Computed values

We ran DFT (PBEsol) on L12 Ga3Sc (space group No. 221) and found that its mean atomic volume is 17 Å3/atom. As measured, it has a volume of 17.17 Å³/atom (diffraction).
We ran hybrid DFT (HSE06) on orthorhombic BaMnO4 (space group No. 19) and found that its E_g^HSE06 is 1.84 eV.
We ran HSE06+D3 on rhombohedral I2O6Sr (space group No. 148) and found that its calculated direct gap E_g^dir is 5.87 eV and its theoretical density is 4.93 g cm⁻³. In the lab, I2O6Sr (P-1) shows a density of 5.045 g/cm³ (288 K).
We ran DFT (r2SCAN) on orthorhombic Ba2LaO6V (space group No. 36) (no spin) and found that its theoretical density is 5.06 g cm⁻³ and its cohesive energy E_c is 6.18 eV atom⁻¹.
We ran DFT (r2SCAN) on Ni4GaSi (space group Pmn21) and found that its theoretical density is 8.36 g cm⁻³, its energy above the lowest-energy combination of other phases is -2 meV atom⁻¹, its cohesive energy E_c is 4.79 eV atom⁻¹ and its DOS(E_F) is 0.32 per eV per atom.
When LaCuOS (space group P4/nmm) (gap: HSE06, wavelength: 589, thickness: 500) is calculated with DFT (r2SCAN), the calculated E_P at the smallest direct gap is 0.00 eV.
We ran hybrid DFT (HSE06) on orthorhombic HgSiSrTe4 (space group No. 23) and found that its calculated band-gap energy is 0.8 eV.
We ran DFT (r2SCAN) on cubic AlO6OsSr2 (space group No. 225) and found that its theoretical density is 7.04 g cm⁻³, its energy above the lowest-energy combination of other phases is -58 meV atom⁻¹ and its cohesive energy E_c is 5.84 eV atom⁻¹.